Simulation summary

With rVV10, we obtain for Ca₂Au₂CoNiP₄ [C222] an electronic density of states near the Fermi level (within about 0.2 eV) of 0.470 states/eV per atom, a spin polarization near E_F of -34.83 % and a maximum local spin moment of 0.954 μ_B.
With r²SCAN, we obtain for KInO₂ [R3m] (remark: without LO-TO splitting) a maximum zone-center phonon frequency (no LO-TO splitting) of 487 1/cm.
Calculations on Al5P4Sb [I-4] with GFN1-xTB (tight binding) yield a Voigt–Reuss–Hill shear modulus of 33.92 GPa, a Hill-averaged Young's modulus of 87.32 GPa, a single-crystal elastic constant C11 of 106.6 GPa, a single-crystal elastic constant C12 of 45.56 GPa, a single-crystal elastic constant C13 of 53.13 GPa and a single-crystal elastic constant C33 of 98.43 GPa.
With r²SCAN, we obtain for In2GaN3 [P-3m1] (-1.5% uniaxial strain along [0001]) a V/N of 11.5 Å³ per atom.
With GGA-PBEsol, we obtain for zinc blende SnC [F-43m] a v_t (polycrystal) of 3.596 km s⁻¹ and a Debye temperature from elastic constants of 471.2 K.
Calculations on NaAgAl₂S₄ [I-4] (+1% equibiaxial strain in (001)) with r²SCAN yield a V/N of 22.0 Å³ per atom.
Calculations on TiIn₃ [I4/mmm] with HISS yield an electronic density of states near the Fermi level (within about 0.2 eV) of 0.319 states/eV per atom, a mean Fermi velocity ⟨v_F⟩ of 7.023 10⁵ m/s, a Voigt–Reuss–Hill shear modulus of 47.45 GPa, a Hill-averaged Young's modulus of 120.8 GPa, a single-crystal elastic constant C11 of 148.2 GPa and a single-crystal elastic constant C12 of 88.36 GPa.
With HISS, we obtain for BeZn4S5 [I-4m2] (-1.2% biaxial strain in the (001) plane) (remark: without LO-TO splitting) a maximum zone-center phonon frequency (no LO-TO splitting) of 595 1/cm.
With HSE, we obtain for Mg₂SiO₄ [Cmc2₁] (+1.2% equibiaxial strain in (001)) a computed direct gap E_g,dir of 6.571 eV. Measurements on unstrained Mg2SiO4 (forsterite, Pnma) find a band gap of 8.4 eV (single crystal).
Calculations on Mg₃Au₃Ge [R-3m] with PET-MAD-S 1.6 (machine-learned potential) yield an E_form of -0.33 eV per atom.
Calculations on CaMgPd₂Zn [I-4m2] with HSE yield an electronic density of states near the Fermi level (within about 0.2 eV) of 0.324 states/eV per atom.
Calculations on Cu3N [Pm-3m] (+2.4% biaxial strain in the (110) plane) with HSE (remark: without LO-TO splitting) yield a maximum zone-center phonon frequency (no LO-TO splitting) of 673 1/cm. Experiment gives Cu3N (cubic anti-ReO3, Pm-3m) a highest zone-centre phonon of 629.1 cm⁻¹ (film, FTIR reflectivity and transmissivity).
With r²SCAN+SOC, we obtain for MnZnSe₂ [P-4m2] a maximum local spin moment of 4.209 μ_B and a largest orbital moment magnitude on any atom of 0.014 μ_B.
Calculations on IrPt₃Rh₄ [R-3m] (at a pressure of 4.5 GPa) with GGA-PBEsol yield a min. optical phonon freq. at Γ (imag. as negative) of 108.9 1/cm.
Calculations on LaHAt₂ [P6₃/mmc] with rVV10 yield a single-crystal elastic constant C33 of 36.38 GPa, a single-crystal elastic constant C44 of 8.35 GPa and a ν_VRH of 0.265.
With r²SCAN+D3(BJ), we obtain for K2NaLiSSe [Pmm2] (-1% biaxial strain in the (100) plane) a V/N of 24.3 Å³ per atom.